compound & symmetry & system & theory & remark & highest phonon wavenumber at q = 0 (without LO–TO splitting) [cm-1] & expt. \\
\hline
VTaCB & P$\bar{6}$m2 & - & GGA-PBEsol & without LO-TO splitting & 747 & - \\
In3GaTe6 & R3 & - & r²SCAN & without LO-TO splitting & 154 & - \\
V$_6$WO$_{12}$ & R$\bar{3}$ & - & r²SCAN & without LO-TO splitting & 661 & - \\
cubic ThO$_2$ & - & at 9 GPa & GGA-PBEsol & without LO-TO splitting & 478 & ThO2 (Fm-3m): highest zone-centre phonon 466 cm⁻¹ (by Raman spectroscopy, on a single crystal) \\
Nb4GaSi & I422 & on the lattice of Zr4GaSi & GGA-PBEsol & without LO-TO splitting & 295 & - \\
Rb$_4$AuBr$_3$ & Cmmm & on the lattice of Cs4AuBr3 & GGA-PBEsol & without LO-TO splitting & 76 & - \\
Ir2Ni & P-3m1 & - & r²SCAN & without LO-TO splitting & 264 & - \\
Cu$_2$CaSiS$_3$Se & Cm & - & GGA-PBEsol & without LO-TO splitting & 509 & - \\
C49 TiSi$_2$ & - & - & r²SCAN & without LO-TO splitting & 475 & - \\
Pb$_3$SnS$_4$ & R$\bar{3}$m & - & SG4 & without LO-TO splitting & 234 & - \\
Mn$_2$B & I4/mcm & - & GGA-PBEsol & without LO-TO splitting & 636 & - \\
HfNi$_5$ & Cmmm & - & r²SCAN & without LO-TO splitting & 266 & - \\
ordered In$_{0.5}$Al$_{0.5}$P & P$\bar{4}$m2 & at 2 GPa & LDA & without LO-TO splitting & 441 & - \\
CTe$_2$ & Ibam & - & rVV10 & without LO-TO splitting & 998 & - \\
BaCuTe$_2$ & I$\bar{4}$m2 & - & SevenNet-l3i5 (machine-learned potential) & without LO-TO splitting & 154 & - \\
AlInSbBi & Pmm2 & - & PET-OMAD-S+D3(BJ) (machine-learned potential) & without LO-TO splitting & 300 & - \\